How well do first-principles methods describe K5ThF9 (Cmc21)?

Density
- expt.: 3.66 g/cm³ (single crystal, calculated from X-ray cell, X-ray diffraction)
- calculated, r2SCAN+rVV10: 3.87 g/cm³
- calculated, r²SCAN: 3.76 g/cm³

Volume
- expt.: 18.11 Å³/atom (diffraction)
- calculated, r²SCAN: 17.63 Å³/atom
- calculated, r2SCAN+rVV10: 17.14 Å³/atom